First-principles data

| crystal | space group | system | measured | theory | remark | highest optical phonon frequency at Γ [cm^-1] |
|---|---|---|---|---|---|---|
| cobalt monosilicide (CoSi) | C2/m | - | CoSi (P213): highest zone-centre phonon 420 cm⁻¹ (single crystal, infrared reflectivity) | DFT (PBEsol) | without LO-TO splitting | 438 |
| zinc-blende gallium antimonide | F-43m | biaxial ε<sub>∥</sub> = +2%, (001) plane | GaSb (F-43m): highest zone-centre phonon 226 cm⁻¹ (by Raman scattering, on a bulk sample) | optB86b-vdW | without LO-TO splitting | 210 |
| ZnSrB<sub>2</sub>O<sub>5</sub> | C2 | - | - | DFT (PBEsol) | without LO-TO splitting | 1342 |
| breithauptite (nickel antimonide) | P6<sub>3</sub>/mmc | - | - | HSE06 hybrid DFT | without LO-TO splitting | 265 |
| Zn<sub>5</sub>LaP | P4/mmm | - | - | HSE06 hybrid DFT | without LO-TO splitting | 200 |
| Al4BAs5 | R3m | - | - | SevenNet-0 (machine-learned potential) | without LO-TO splitting | 521 |
| Hg5SSe3Te | R3m | - | - | PET-MAD-S 1.6 (machine-learned potential) | without LO-TO splitting | 248 |
| AuCsSe<sub>2</sub>O<sub>8</sub> | P-1 | - | - | MACE-MPA-0+D3(BJ) (machine-learned potential) | without LO-TO splitting | 877 |
| Al<sub>3</sub>GaAs<sub>3</sub>Sb | P3m1 | biaxial ε<sub>∥</sub> = +1.2%, (0001) plane | - | r2SCAN meta-GGA | without LO-TO splitting | 371 |
| Cs4OBrI | I4mm | - | - | DFT (PBEsol) | without LO-TO splitting | 206 |
| IrRh<sub>3</sub> | Pm-3m | - | - | r2SCAN meta-GGA | without LO-TO splitting | 227 |
| palmierite-type strontium orthovanadate | - | - | - | r2SCAN meta-GGA | without LO-TO splitting | 900 |
| TaPt5 | Cmmm | at 2 GPa | - | r2SCAN meta-GGA | without LO-TO splitting | 181 |
| Ag<sub>3</sub>SO<sub>4</sub>F | P-43m | at 4 gigapascals | - | PBEsol+D3(BJ) | without LO-TO splitting | 1031 |
| Zn<sub>2</sub>Rh<sub>4</sub>HfMg | P4/mmm | - | - | DFT (PBEsol) | without LO-TO splitting | 323 |
| Hf2Ge2SeS | P4mm | - | - | r2SCAN meta-GGA | without LO-TO splitting | 266 |
| InCu<sub>3</sub> | I4/mmm | - | - | HSE06 hybrid DFT | without LO-TO splitting | 200 |
| CdZn2WAs4 | I-42m | on the lattice of MgZn2WAs4 | - | DFT (PBEsol) | without LO-TO splitting | 274 |
| Nb | Fddd | - | - | r2SCAN meta-GGA | without LO-TO splitting | 225 |
| Ti4GaO2S | P-6m2 | - | - | MACE-MPA-0 (machine-learned potential) | doubtful: it relaxed to a cell whose proportions differ from the given one's by over 8%; without LO-TO splitting | 373 |
| ZnCdSn2P3As | P1 | +2% biaxial strain in the (001) plane, other dimensions held | - | DFT (PBEsol) | without LO-TO splitting | 320 |
| TlAuYLi | F-43m | - | - | MACE-MPA-0 (machine-learned potential) | without LO-TO splitting | 300 |
| ZrSc<sub>2</sub>N<sub>3</sub> | Immm | -1.5% [010] uniaxial strain, lateral dimensions fixed | - | r2SCAN meta-GGA | without LO-TO splitting | 557 |
| ZrLu<sub>3</sub> | Pm-3m | keeping the Sc<sub>3</sub>Zr lattice | - | MACE-MPA-0 (machine-learned potential) | without LO-TO splitting | 100 |